Calculated properties

Calculations on SrRhGa (P4/nmm) (-1.5% (001) biaxial strain) with r2SCAN yield a volume of 24 Å³/atom.
Experiment gives Ag (Fm-3m) a volume of 16.87 Å³/atom (diffraction). With SCC-DFTB (tight binding), we obtain for Ag (Fm-3m) a volume of 19 Å³/atom.
In the lab, V3B2 (P4/mbm) shows a volume of 10.02 Å³/atom (diffraction). Calculations on V3B2 (P4/mbm) with PBEsol yield a volume of 10 Å³/atom.
Calculations on Zr2Ag3 (P4/nmm) (-1% (100) biaxial strain) with PET-MAD-S 1.6 (machine-learned potential) yield a volume of 19 Å³/atom.
Calculations on Y2WMo (P4mm) with r2SCAN+SOC yield a volume of 23 Å³/atom.
Calculations on CsNaPH (P3m1) with MACE-MPA-0 (machine-learned potential) yield a volume of 28 Å³/atom.
Calculations on Zn2HgSe3 (I212121) with LDA yield a volume of 21 Å³/atom.
Calculations on CdZn4Se4Te (Imm2) (P = 1 GPa) with MACE-MPA-0+D3(BJ) (machine-learned potential) yield a volume of 25 Å³/atom.